Calculated properties

| formula | symmetry | case | lab value | functional | cell volume per atom [A^3/atom] |
|---|---|---|---|---|---|
| rhombohedral graphite (C) | R-3m, #166 | initial structure: C2/m | volume 8.74 Å³/atom (diffraction) | GFN1-xTB (tight binding) | 8.5 |
| AlScO3 | R32, #155 | R3-ordered, unlike-pair fraction 29% | AlScO3 (Pnma): volume 9.30 Å³/atom (293 K, diffraction) | SevenNet-0 (machine-learned potential) | 10.3 |
| Cd2SeTe | R-3m, #166 | - | - | r²SCAN+rVV10 | 25.1 |
| WTi | Pm-3m, #221 | uniaxially strained by +1.2% along [111] | - | SevenNet-0 (machine-learned potential) | 15.8 |